Experiment gives unstrained Ni3CdN (Pm-3m) a volume of 11.40 Å³/atom (diffraction). We ran SevenNet-l3i5 (machine-learned potential) on Ni₃CdN (Pm3̄m, #221) ((001) in-plane biaxial strain of +3%) and found that its volume is 12 Å³ per atom.
When Ta₂NbN₃ (P6̄m2, #187) is calculated with PBEsol, the formation energy is -1.4 eV per atom.
When TiNbC (P3m1) is calculated with PBEsol, the volume is 13 Å³ per atom.
When YPd₂In (Fm3̄m, #225) is calculated with PBEsol, the bulk modulus is 119 GPa.